First-principles data

crystal; symmetry; system; expt.; theory; remark; result
rutile FeF2; P4_2/mnm; -; a = 4.7, c = 3.3 Å (rutile); PBE+D3; D3 may have made this false; "lattice constant a 4.686 angstrom; c-axis lattice parameter 3.345 angstrom"
EuF2; Fm-3m; -; zone-centre LO phonon = 347 cm⁻¹ (fluorite, 298 K); vdW-DF3-opt2; the same as its TO mode, since it is a metal in this method; LO phonon frequency at Γ 177 cm-1
CsGeI3; R3m; -; a = 8.358, c = 10.61 Å (293 K, diffraction); PBE0; -; "lattice constant a 8.465 angstrom; c-axis lattice parameter 10.924 angstrom"
Cu2SrO2; I4_1/amd; at the r2SCAN geometry; band gap = 3.34 eV (polycrystal, spectroscopic ellipsometry); DD-r2SCANH with spin-orbit coupling; -; calculated Eg^dir 3.53 eV
hübnerite (WMnO4); -; -; "highest zone-centre phonon = 885 cm⁻¹ (wolframite, highest Raman-active mode (Ag); infrared modes not listed, Raman spectroscopy)"; AM05; without LO-TO splitting; highest phonon wavenumber at q = 0 (without LO–TO splitting) 790 cm-1
cubic InP; F-43m; -; volume = 25.03 Å³/atom (diffraction); PBE0; -; V/N 25.6 Å³ per atom
beta-SrCN2; R-3m; -; a = 3.973, c = 15.028 Å (293 K, diffraction); r2SCAN0; -; "lattice constant a 3.967 angstrom; c-axis lattice parameter 15.034 angstrom"
dolomite (CaMgC2O6); -; -; C33 = 113 GPa (dolomite, 298 K), C44 = 39.8 GPa (ultrasonic); r2SCAN; -; "single-crystal elastic constant C33 118 GPa; single-crystal elastic constant C44 42.8 GPa; single-crystal elastic constant C66 72.3 GPa"
monoclinic Cu2GeS3; Cc; -; band gap = 1.59 eV (exciton photoluminescence); r2SCAN+D4; -; calculated bandgap energy 0.48 eV
ScGdS3; Pnma; -; volume = 21.24 Å³/atom (diffraction); BLYP; -; V/N 22.8 Å³ per atom
NdFeO3; Pnma; -; volume = 11.82 Å³/atom (293 K, diffraction); BEEF-vdW; -; V/N 12.3 Å³ per atom
C15 Ir2Lu; -; -; volume = 17.25 Å³/atom (diffraction); BLYP; -; V/N 18.5 Å³ per atom
FeTe2O5Br; P2_1/c; -; -; MS2; -; formation energy -1.06 eV atom⁻¹
ZnTm2BaO5; Pnma; -; -; HSE06+D3; -; formation energy -3.17 eV atom⁻¹
Heusler AlZrPd2; Fm-3m; -; -; PET-OMat (a learned potential that was trained on PBE), at its own relaxed structure and not DFT's; -; formation energy -0.81 eV atom⁻¹
sanmartinite (WZnO4); -; -; -; rev-vdW-DF2; -; "shear modulus (isotropic average) 52.2 GPa; polycrystalline Young's modulus E 140 GPa; Poisson's ratio (polycrystalline average) 0.343; single-crystal elastic constant C11 220 GPa; single-crystal elastic constant C12 104 GPa; single-crystal elastic constant C13 115 GPa"